With AM05, we obtain for rock-salt yttrium monoarsenide [Fm-3m] an electronic DOS in a window of about ±0.2 eV centered on the Fermi energy of 0.119 states/eV per atom, a GH of 53.13 GPa, an aggregate Young's modulus Y (VRH) of 130.8 GPa, a c11 of 196.5 GPa, a c12 of 23.46 GPa and a c44 of 37.90 GPa. With GLLB-SC, we obtain for cubic perovskite strontium titanium trioxide (biaxially strained by -3% in the (111) plane) an electron effective mass m* of 0.70 m_0. When SrTiO3 (Pm-3m) is measured, the electron mass is 1.8 mₑ (roughly, a density-of-states mass, at light doping, below 9 K, from the electronic specific heat, on Nb-doped single crystals). With PET-OMat-S (machine-learned potential), we obtain for VTiCN [P4/mmm] a formation energy from the elements of -1.01 eV per atom. Calculations on WO3 [P4/nmm] (+3% shear strain between [001] and [110]) with GLLB-SC yield a calculated band gap Eg of 2.08 eV. In experiments on WO3 (P21/c), the band gap is 2.7 eV (n-type). With DFT-PBEsol, we obtain for h-MgO [P63/mmc] (remark: without LO-TO splitting) a maximum zone-center phonon frequency (no LO-TO splitting) of 538 cm⁻¹. Measurements on MgO (rocksalt, Fm-3m) find a highest zone-centre phonon of 396 cm⁻¹ (single crystal, 300 K, infrared spectroscopic ellipsometry). With PET-OMat-S (machine-learned potential), we obtain for AlMoCo₄ [F-43m] a GH of 84.85 GPa, an aggregate Young's modulus Y (VRH) of 224.0 GPa, a c11 of 292.5 GPa, a c12 of 164.8 GPa and a c44 of 102.7 GPa. Calculations on W₃MoSe₄Te₄ [Pmm2] (biaxially strained by +3% in the (010) plane) with PBE+D3(BJ) yield a d_max from Mo to its first coordination shell of 2.739 Å and an out-of-plane strain normal to (010) of -1.383 %. With rev-vdW-DF2, we obtain for TiMoS₂Te₂ [P-6m2] (biaxially strained by +1.5% in the (0001) plane) an out-of-plane strain normal to (0001) of -1.410 %. Calculations on Y₂Sc₂AlN₅ [Cm] with PET-OMat-S (machine-learned potential) yield a formation energy from the elements of -1.59 eV per atom. Calculations on 2H-carborundum [P6₃mc] (wurtzite starting geometry) with Tersoff (force field) yield a volume of 9.8 Å³ per atom. Experimentally, it has a volume of 10.34 Å³/atom (diffraction). Calculations on bismuth antimonide (BiSb) [R3m] with PET-OMat-S (machine-learned potential) (remark: without LO-TO splitting) yield a maximum zone-center phonon frequency (no LO-TO splitting) of 145 cm⁻¹. Calculations on NiIn₂O₄ [I4/mmm] with WC yield an electronic DOS in a window of about ±0.2 eV centered on the Fermi energy of 0.254 states/eV per atom, a spin polarization ratio near the Fermi energy of -32.35 % and a largest local magnetic moment (spin contribution) of 0.446 Bohr magnetons.